1. Pt3Fe (space group P4/mmm), +0.8% uniaxial strain along [100]: DFT-LDA total magnetic moment per atom 0.00 μ_B/atom [expt.: unstrained Pt3Fe (disordered fcc, Fm-3m): saturation moment per atom = 1 μB (disordered by cold working, low temperature)]
2. Ba2Mn2Sb3Bi (space group I4mm, #107), (001) biaxial strain, ε∥ = +3%, ε⊥ = 0: GGA-PBE total magnetic moment per atom 0.00 μ_B/atom
3. Li2CdCoF7 (space group Ima2, #46): PBE+U total magnetic moment per atom 0.00 μ_B/atom
4. Ti3TaSi8 (space group Cm): GGA-PBE ΔHf -0.50 eV atom⁻¹
5. P-aurous bromide, +2.4% equibiaxial strain in (001): HSE calculated band-gap energy 2.35 eV
6. MgHgI4 (space group P-4m2, #115): PBE0 calculated Eg (direct) 3.360 eV
7. CoNiSi2 (space group Pmc21, #26), under an applied pressure of 9 GPa: GGA-PBE longest Ni–X distance (X = first-shell neighbor) 2.688 Å, (V − V0)/V0 -4.519 %
8. HoNi9Ge4 (space group I4/mcm, #140): GGA-PBE lattice parameter along the a axis 7.905 Å, unit cell dimension c 11.73 Å
9. Pb2SSe (space group P4/mmm, #123): r²SCAN volume 28.1 Å³/atom
10. AlB3As4 (space group Imm2, #44): r2SCAN+D3(BJ) directionally averaged hole effective mass (harmonic mean) 0.496 m_e
11. Ga7P6As (space group Imm2, #44): GFN1-xTB (tight binding) min. optical phonon freq. at Γ (imag. as negative) 53.07 cm⁻¹
12. 4H-carborundum, -1% equibiaxial strain in (0001): GW (G0W0 from PBE) calculated band-gap energy 3.00 eV [expt.: unstrained SiC (4H, P63mc): band gap = 3.26 eV (300 K)]
13. Pd3Cu3Si2 (space group Pmmm): SevenNet-l3i5 (machine-learned potential) volume 13.3 Å³/atom
14. KLaTi2O6 (space group P4/mmm, #123): GGA-PBE (remark: doubtful: the cells may differ in a second way, such as a distortion that only some of them made, so their differences needn't come from the stated change) volume 12.2 Å³/atom
15. La2RuAlO6 (space group Fm-3m): SCAN (remark: doubtful: it includes the strain energy of another functional's geometry) ΔHf -3.04 eV atom⁻¹
16. molybdenum(IV) sulfide, isolated sheet: GGA-PBEsol lattice parameter along the a axis 3.140 Å, average distance from each atom to its closest neighbor 2.391 Å, out-of-plane distance between the outermost atoms 3.118 Å, shortest Mo–X distance (X in the first shell) 2.391 Å, longest Mo–X distance (X = first-shell neighbor) 2.391 Å
17. CdZnO2 (space group P3m1): r²SCAN (remark: doubtful: it includes the strain energy of another functional's geometry) energy per atom referenced to the P4/mmm structure -72.16 meV/atom
18. BaMgSe2 (space group R-3m): GW (G0W0 from PBEsol) calculated Eg (direct) 2.943 eV
19. VCoSi (space group F-43m, #216), +1% equibiaxial strain in (001): GGA-PBEsol min. optical phonon freq. at Γ (imag. as negative) 296.5 cm⁻¹
20. TiNbRu2 (space group Pmma, #51), +2% equibiaxial strain in (001): PET-OMAD-S (machine-learned potential) volume 15.1 Å³/atom
21. SrCu2Ga (space group R-3m, #166), -1% strain applied along the [0001] axis: PET-MAD-S 1.6 (machine-learned potential) volume 20.5 Å³/atom [expt.: unstrained SrCu2Ga (R-3m): volume = 20.96 Å³/atom (diffraction)]
22. MoSn3S8 (space group R-3m): PET-MAD-S 1.6 (machine-learned potential) min. optical phonon freq. at Γ (imag. as negative) 47.54 cm⁻¹
23. rutile tungsten(IV) oxide (space group P42/mnm, #136), +2.4% equibiaxial strain in (001): DFT-LDA (remark: doubtful) average DOS within approximately ±0.2 eV of the Fermi level 0.230 states/eV per atom
24. α-titanium, +1.6% equibiaxial strain in (0001): MEAM (force field) (remark: without LO-TO splitting) highest phonon wavenumber at q = 0 (without LO–TO splitting) 255 cm⁻¹
25. CoRu (space group R-3m, #166): r2SCAN+rVV10 (remark: not the ground state) total magnetic moment per atom 1.16 μ_B/atom
26. GeSi6 (space group R3m, #160), -1% equibiaxial strain in (0001): DFT-LDA (remark: doubtful: a label or description may not fit the structure that was computed) CBM effective mass 0.26 m_e
27. CdHg3STe3 (space group Pmm2, #25), +2.25% strain applied along the [100] axis: GGA-PBE longest Te–X distance (X = first-shell neighbor) 2.903 Å, mean lateral strain ε_lat -0.764 %
28. Sc2LaAlO6 (space group R3, #146): MACE-MPA-0 (machine-learned potential) volume 12.2 Å³/atom
29. BaSrTi2S6 (space group P-6m2, #187): GGA-PBE ΔHf -1.60 eV atom⁻¹
30. aluminium arsenide (space group R-3m, #166), lattice fixed to that of AlSb: r²SCAN average distance from each atom to its closest neighbor 3.098 Å, average nearest-neighbor distance at the 12-coordinate As site 3.175 Å
31. SnSiO4 (space group P21, #4), +3.6% strain applied along the [100] axis: GGA-PBEsol volume 15.1 Å³/atom
32. Sn5Ge (space group Cm, #8), +3.6% equibiaxial strain in (010): GGA-PBE strain energy 16.69 meV/atom, average of the two in-plane principal stresses (tension taken as positive) 1.991 GPa